* NaCl-type thorium monoselenide: PBEsol resistivity anisotropy ρ_max/ρ_min 1.00, phonon-limited electrical resistivity at room temperature in the lowest-resistivity direction 12.51 μΩ-cm, 300 K nanowire resistivity for a square cross section 8 nm on a side 22.6 μΩ-cm, Drude relaxation time at room temperature 12.6 fs, DFT-PBEsol intraband plasma frequency 5.56 eV, electron-phonon resistivity at 77 K in the Ziman approximation 2.73 μΩ-cm
* Si2N2Te (space group Cmc21): r²SCAN magnetic moment 0.00 μB per atom
* CsCd4AsS3 (space group P3m1): r2SCAN+rVV10 ΔHf -0.71 eV/atom
* Rb3P4F3 (space group P2/m): HSE06 calculated energy band gap 1.74 eV
* Y3Th3H8F13 (space group R3m): r²SCAN volume per atom 14.6 Å3/atom
* BaCu (space group P63/mmc), compare: mixture: PBEsol against the same mixture PBEsol decomposition energy ΔE_decomp (compound minus competing-phase mixture) -31 meV per atom
* FeIr3 (space group P4/mmm): r²SCAN √⟨v_F²⟩ 4.52 10⁵ m/s
* wurtzite lithium fluoride: HSE06 calculated Eg (direct) 10.02 eV [measured: LiF (Fm-3m): band gap = 14.2 eV (bulk)]
* CsNbPt (space group P4/nmm): r2SCAN, for the best-conducting or the mean polarisation (remark: above a zero of ε1 at 1.64 eV that is too damped to count) lowest plasmon energy ħω_p (highest-conductivity or averaged polarization) 9.27 eV
* antimony sulfoiodide (space group P3m1): r2SCAN+D4 calculated energy band gap 1.74 eV [measured: SbSI (paraelectric orthorhombic Pnma): band gap = 1.89 eV (single crystal, 300 K, optical absorption spectroscopy)]
* PdIBr (space group P21): r2SCAN with spin-orbit coupling r2SCAN spin splitting at the valence band maximum 1 meV, r2SCAN-calculated Rashba SOC parameter α of the VB edge 0.05 eV Å, r²SCAN VB-edge uniaxial spin fraction 56 %, overall uniaxial spin fraction at the valence band maximum in r²SCAN 56 %, conduction-band-edge spin splitting calculated with r²SCAN 117 meV
* Mg4HgO5 (space group R-3m): HSE06 calculated energy band gap 2.62 eV
* SrZnSiSe4 (space group I222): r2SCAN+rVV10 D_calc 4.55 g/cm³, energy above the convex hull of competing phases 3 meV per atom, atomisation energy per atom 3.90 eV/atom [measured: SrZnSiSe4 (orthorhombic): density = 4.503 g/cm³ (calculated from X-ray cell)]
* BN (space group Immm): r²SCAN ε∞ 4.34 [measured: BN (phase not stated): electronic permittivity = 4.5 (optical dielectric constant)]
* RbCaI3 (space group Pm-3m): r²SCAN magnetic moment 0.00 μB per atom
* K3RhH4F10 (space group P-1): r2SCAN+rVV10 magnetic moment 0.00 μB per atom